DFT results

LAK predicts that Pb5S2Se3 (C2/m) has a cell volume per atom of 30.3 Å³/atom. DFT (PBEsol) gives Chevrel-phase LiMo6Se8 (R-3) a cell volume per atom of 19.7 Å³/atom. PET-OMAD-S (machine-learned potential) predicts that NiWMo2 (Cmm2) (uniaxially strained by +1.6% along [100]) has a cell volume per atom of 14.3 Å³/atom. DFT (PBEsol) predicts that Ta3Ru2 (P4/mmm) ((100)-plane biaxial strain: -0.5%) has a cell volume per atom of 15.9 Å³/atom. Measurements on unstrained SiC (24-layer polytype, R3m) find a volume of 10.37 Å³/atom (diffraction). MEAM (force field) predicts that 24R-silicon carbide ((10-10)-plane biaxial strain: +1.6%) has a cell volume per atom of 10.6 Å³/atom. In the lab, unstrained LuBa2Cu3O6 (P4/mmm) shows a volume of 14.55 Å³/atom (diffraction). DFT (PBE) gives LuBa2Cu3O6 (P4/mmm) (uniaxially strained by +1.6% along [001]) a cell volume per atom of 15.3 Å³/atom. PET-OMAD-S (machine-learned potential) gives ZrTiSi2 (Pmn2_1) a cell volume per atom of 15.9 Å³/atom. PET-OMat-S (machine-learned potential) predicts that HfZrW4 (F-43m) has a cell volume per atom of 18.6 Å³/atom. DFT (PBEsol) gives BaAl2ZrO6 (R32) (at 4 GPa) a cell volume per atom of 10.5 Å³/atom. PET-OMat-S (machine-learned potential) predicts that B4 magnesium selenide has a cell volume per atom of 26.9 Å³/atom. PET-OMat-S (machine-learned potential) predicts that Hg2SeTe (R3m) (uniaxially strained by +1% along [0001]) has a cell volume per atom of 34.1 Å³/atom. SevenNet-0 (machine-learned potential) gives In4P3As (R-3m) a cell volume per atom of 21.7 Å³/atom. DFT (PBEsol) gives SiGe (Cm) (at 1 GPa) a cell volume per atom of 21.2 Å³/atom. DFT-LDA gives ScGeSbTe4 (Cmme) ((001)-plane biaxial strain: +1.6%) a cell volume per atom of 29.7 Å³/atom. PET-MAD-S 1.6 (machine-learned potential) predicts that Cd4HgTe5 (R3m) has a cell volume per atom of 35.3 Å³/atom. Experiment gives Zr3GeO8 (I-42m) a volume of 10.91 Å³/atom (diffraction). SevenNet-l3i5+D3(BJ) (machine-learned potential) predicts that Zr3GeO8 (I-42m) has a cell volume per atom of 11.2 Å³/atom. When PtSi (Pnma) is measured, the volume is 14.95 Å³/atom (diffraction). r2SCAN meta-GGA predicts that PtSi (P63mc) has a cell volume per atom of 19.3 Å³/atom. DFT-LDA predicts that sodium bismuth sulfide (R-3m) ((0001)-plane biaxial strain: -0.8%) has a cell volume per atom of 22.8 Å³/atom. PET-OMat-S (machine-learned potential) predicts that Li4NiHg2Sn (R3m) has a cell volume per atom of 16.8 Å³/atom. PET-MAD-S 1.6 (machine-learned potential) predicts that CsAu3O2 (P-3m1) (remark: doubtful: it relaxed to a cell whose proportions differ from the given one's by over 8%) has a cell volume per atom of 25.1 Å³/atom. DFT (PBEsol) gives MgZnO2 (C2/m) (uniaxially strained by -1.2% along [100]) a cell volume per atom of 9.5 Å³/atom. DFT (PBEsol) gives AgSn (P4/mmm) a cell volume per atom of 20.8 Å³/atom. PBE+D3(BJ) gives TiSn3S4Se4 (P3m1) ((0001)-plane biaxial strain: +0.75%) a cell volume per atom of 23.4 Å³/atom. DFT (PBEsol) predicts that SnSi2O6 (C222) has a cell volume per atom of 16.3 Å³/atom. Measurements on unstrained CsI (Pm-3m) find a volume of 47.62 Å³/atom (diffraction). PET-OMAD-S (machine-learned potential) predicts that CsCl-type cesium iodide ((110)-plane biaxial strain: -3.6%) has a cell volume per atom of 43.4 Å³/atom. SevenNet-l3i5 (machine-learned potential) predicts that Ga2AlInO6 (Cm) has a cell volume per atom of 11.6 Å³/atom. DFT (PBEsol) predicts that MgZn4S3Se2 (R3m) (-1.6% biaxial strain in the (0001) plane) has a cell volume per atom of 20.7 Å³/atom. DFT (PBE) gives CaPbTi2O6 (P4mm) (at 5 GPa) a cell volume per atom of 12.0 Å³/atom. DFT-LDA gives CdZnS2 (P3m1) ((0001)-plane biaxial strain: -3%) a cell volume per atom of 20.5 Å³/atom. CHGNet 0.3.0 (machine-learned potential) gives HfTiCSi (R3m) ((0001)-plane biaxial strain: +1.5%) a cell volume per atom of 14.7 Å³/atom. SevenNet-0 (machine-learned potential) predicts that NiPt (R-3m) has a cell volume per atom of 13.5 Å³/atom. DFT (PBEsol) gives Ag2FCl (P4/mmm) a cell volume per atom of 17.4 Å³/atom.